Computed values

Po$_{3}$Bi$_{2}$ [R$\bar{3}$m, No. 166], ultrathin sheet, 1 monolayer | PBEsol+D3 | electron affinity χ 4.40 eV
NaLuSe2 [R-3m], (11-20) surface, 8.0 Å film | DFT-PBEsol | electron affinity χ 2.87 eV
LaCO [C2/m, No. 12], (010) face, 5.9 Å thin film | DFT (r2SCAN) | electron affinity χ 1.32 eV
KNaPH [P3m1, No. 156], (11$\bar{2}$0) face, 14.9 Å thin film | hybrid DFT (HSE06) | electron affinity χ 1.64 eV
Bi4S5Se [C2/m], (010) surface, 4.0 Å film | DFT (r2SCAN) | electron affinity χ 4.09 eV
ordered Cd$_{0.2}$Zn$_{0.8}$Se$_{0.6}$Te$_{0.4}$ [Imm2, No. 44], (010) face, 4.2 Å thin film | hybrid DFT (HSE06) | electron affinity χ 3.05 eV
LaFeF$_{6}$ [Fm$\bar{3}$m, No. 225], (001) face, 8.5 Å thin film | DFT-PBEsol | electron affinity χ 6.03 eV
BaSiF$_{6}$ (barium fluorosilicate) [Fm$\bar{3}$m, No. 225], (001) face, 12.8 Å thin film | DFT (LDA) | electron affinity χ 2.22 eV
CsRbY2Se4 [P-6m2], (11-20) surface, 8.4 Å film | hybrid DFT (HSE06) | electron affinity χ 1.76 eV
CaLaPTe [R3m, No. 160], (11$\bar{2}$0) face, 19.5 Å thin film | DFT (r2SCAN) | electron affinity χ 3.07 eV
YWN$_{3}$ [Cmcm, No. 63], (001) face, 9.0 Å thin film | DFT (r2SCAN) | electron affinity χ 4.84 eV
Mg2Cd2S3Se [Cm], (010) surface, 6.2 Å film | r2SCAN+D3(BJ)-ATM | electron affinity χ 3.36 eV
Mg2ZnO3 [Ama2], (010) surface, 7.9 Å film | DFT-PBEsol | electron affinity χ 3.44 eV
Sr2ZnO3 [C2/c], (001) surface, 5.9 Å film | DFT-PBEsol | electron affinity χ 2.51 eV
Sr$_{2}$ZnPAs, (100) thin film, film thickness ~14 Å, plane indexed on the ordered lattice | HSE12+SOC | electron affinity χ 2.23 eV
PtBiSe [P2$_{1}$3, No. 198], (001) face, 6.4 Å thin film | DFT (r2SCAN) | electron affinity χ 4.27 eV
GeSe (germanium monoselenide) [R$\bar{3}$m, No. 166], ultrathin sheet, 1 monolayer | WC (remark: doubtful) | electron affinity χ 3.47 eV; vs lab value: GeSe (Pnma): electron affinity 4.27 eV (ionisation energy less the band gap)
KMnCl$_{3}$ (potassium manganese chloride) [P4/mbm, No. 127], (100) face, 3.4 Å thin film | HSE03 (remark: not the ground state) | electron affinity χ 2.58 eV
NaAlP$_{2}$Se$_{6}$, neutral Al-site vacancy (V$_\text{Al}$) in a sheet, 40-atom simulation cell | HISS | electron affinity χ 6.31 eV
MgBeSe$_{2}$ [P3m1, No. 156], (11$\bar{2}$0) face, 11.6 Å thin film | PBEsol+D3(BJ) | electron affinity χ 2.97 eV
ordered Mg$_{0.8}$Zn$_{0.2}$Se [R3m, No. 160], (11$\bar{2}$0) face, 4.1 Å thin film | DFT-PBEsol | electron affinity χ 3.42 eV
SrPb$_{2}$F$_{6}$ [Immm, No. 71], (100) face, 8.3 Å thin film | DFT-PBEsol | electron affinity χ 1.69 eV
ordered Sn$_{0.5}$Ge$_{0.5}$S$_{0.75}$Se$_{1.25}$, ultrathin sheet | PBEsol+D3(BJ) (remark: doubtful) | electron affinity χ 5.71 eV
Ga4TeSeS2, sheet | hybrid DFT (HSE06) (remark: doubtful) | electron affinity χ 3.59 eV